Fe6PtPd5 in P4/mmm (under uniaxial strain of -2.4% in the [100] direction) was studied in GGA-PBE (remark: doubtful), where its strain-induced change in total energy equals 7.217 meV/atom.
Within r²SCAN, CoPdNi2Si2Ge2 in Pm is found to have an atomic volume of 13 Å³ per atom.
Within PBE+D3(BJ), NbPtSSe3 in P3m1 is found to have a calculated density of 7.539 g cm⁻³, a mean NN distance of 2.518 Å, a cell length a of 3.565 Å, a lattice parameter c of 11.14 Å and an average distance from the Nb site to its 6 nearest neighbors of 2.569 Å.
Cu4ClI3 in Cm (at 2 GPa) was studied in GGA-PBEsol, where its cell length a equals 14.96 Å, its lattice parameter b equals 4.061 Å, its lattice parameter c equals 6.938 Å, its calculated density equals 5.939 g cm⁻³, its mean NN distance equals 2.413 Å and its minimum first-shell distance around Cl equals 2.295 Å.
CaTiMoO6 in P312 (under uniaxial strain of +1% in the [0001] direction) was studied in r²SCAN, where its average strain perpendicular to the loading direction equals -0.158 %.
Within r²SCAN, germanium monosulfide in F-43m (2 GPa) is found to have an atomic volume of 26 Å³ per atom. In experiments on GeS (Pnma) at ambient pressure, the volume is 20.48 Å³/atom (diffraction).
CuPt-ordered Ga0.5Al0.5As (biaxial ε_∥ = +3.6%, (0001) plane) was studied in revPBE (remark: doubtful: the gap is so narrow that the bands may be crossed or inverted), where its calculated lowest direct band-gap energy E_dir equals 0.101 eV.
bcc niobium metal was studied in r²SCAN, where its calculated density equals 8.573 g cm⁻³, its mean NN distance equals 2.859 Å, its cell length a equals 3.302 Å and its average distance from the Nb site to its 8 nearest neighbors equals 2.859 Å. Experiment gives Nb (Im-3m) a density of 8.57 g/cm³ (bc cubic, 293 K) and a = 3.3 Å (bcc, 273 K).
KYScTaO6 in P4mm was studied in PBE+D3(BJ), where its atomic volume equals 13 Å³ per atom.
Al3NSb2 in P3m1 (biaxial ε_∥ = -1.2%, (0001) plane) was studied in GGA-PBE, where its (0001) out-of-plane strain equals 0.768 %.
Within GGA-PBEsol, pyrochlore cadmium pyroantimonate (under uniaxial strain of +1% in the [001] direction) is found to have a strain-induced change in total energy of 0.753 meV/atom and a uniaxial stress (+ tensile, − compressive) of 2.091 GPa.
Within r2SCAN+rVV10, ε-molybdenum(VI) oxide (under uniaxial strain of +0.8% in the [010] direction) is found to have an atomic volume of 12 Å³ per atom. In experiments on unstrained MoO3 (Pnma), the volume is 12.69 Å³/atom (diffraction).
Within GGA-PBEsol, Ga3AlAs2P2 in Cm is found to have a m_h* (harmonic average over directions) of 0.174 m₀.
ZnB4Sn in Pmmm was studied in GGA-PBEsol, where its cell length a equals 3.094 Å, its lattice parameter b equals 3.780 Å, its lattice parameter c equals 5.369 Å, its calculated density equals 6.011 g cm⁻³ and its mean NN distance equals 2.039 Å.
BaCr2Zn9 in P6/mmm was studied in GGA-PBE, where its cell length a equals 9.112 Å and its lattice parameter c equals 3.015 Å.
Ti2TaNb3N6 in Cm (biaxial ε_∥ = -1.2%, (100) plane) was studied in GGA-PBE, where its distance from Ta to its farthest first-shell neighbor equals 2.191 Å and its (100) out-of-plane strain equals 0.467 %.
Sn4S6TeSe in Pm was studied in LDA (remark: doubtful: it includes the strain energy of another functional's geometry), where its enthalpy of formation equals -0.4 eV/atom.
LiRhIn2 in Fm-3m was studied in GGA-PBEsol, where its electronic density of states near the Fermi level (within about 0.2 eV) equals 0.365 states/eV per atom and its average band velocity magnitude at E_F equals 9.097 10⁵ m/s.
Pt2Te2SeS in Pm was studied in PET-MAD-S 1.6 (machine-learned potential), where its frequency of the lowest Γ-point optical mode (negative values denote imaginary frequencies) equals 82.06 1/cm.
ordered Zr0.5Ti0.5Si in Pmmm (3 GPa) was studied in GGA-PBE, where its cell length a equals 3.770 Å, its lattice parameter b equals 3.860 Å, its lattice parameter c equals 4.392 Å, its calculated density equals 5.072 g cm⁻³, its mean NN distance equals 2.698 Å and its minimum first-shell distance around Si equals 2.698 Å.
ordered Si0.25Ge0.75 in P3m1 (biaxial ε_∥ = -1.5%, (0001) plane) was studied in LDA, where its atomic volume equals 21 Å³ per atom.
Within GGA-PBE, TaNb5P6 in P-6 (remark: doubtful: it includes the strain energy of another functional's geometry) is found to have an enthalpy of formation of -0.5 eV/atom.
Within LAK, KLiNb2O6 in R3 is found to have a calculated lowest direct band-gap energy E_dir of 3.302 eV.
21R-silicon carbide was studied in GGA-PBEsol, where its enthalpy of formation equals -0.3 eV/atom. Experimentally, SiC (cubic, beta, F-43m) has a formation enthalpy of -65.3 kJ/mol (298.15 K).
ZnPbSe2 in P4mm was studied in r²SCAN, where its atomic volume equals 27 Å³ per atom.
Mn2Fe5Pt in Amm2 was studied in GGA-PBE (remark: doubtful: it includes the strain energy of another functional's geometry), where its enthalpy of formation equals 0.1 eV/atom.
Within GGA-PBEsol, thallium bismuth sulfide in R-3m is found to have an atomic volume of 26 Å³ per atom. When it is measured, the volume is 26.59 Å³/atom (295 K, diffraction).
NbWS2Se2 in P-6m2 was studied in LDA, where its electronic density of states near the Fermi level (within about 0.2 eV) equals 0.484 states/eV per atom.
ordered Sn0.125Si0.875 in R3 (biaxial ε_∥ = -1.5%, (11-20) plane) was studied in GFN1-xTB (tight binding), where its calculated E_gap equals 0.0 eV.
TaVO5 in P2_1/m (4.5 GPa) was studied in r²SCAN, where its calculated lowest direct band-gap energy E_dir equals 2.042 eV.
Within LDA, ordered Zr0.25Hf0.75O2 in Cmmm (shear strain of +1.8% between the [001] and [100] directions) is found to have an electron effective mass of 0.82 m₀.
Within GGA-PBEsol, hexagonal close-packed osmium ((11-20) plane strained biaxially by +3%, remaining dimensions unchanged) is found to have a frequency of the lowest Γ-point optical mode (negative values denote imaginary frequencies) of 143.3 1/cm.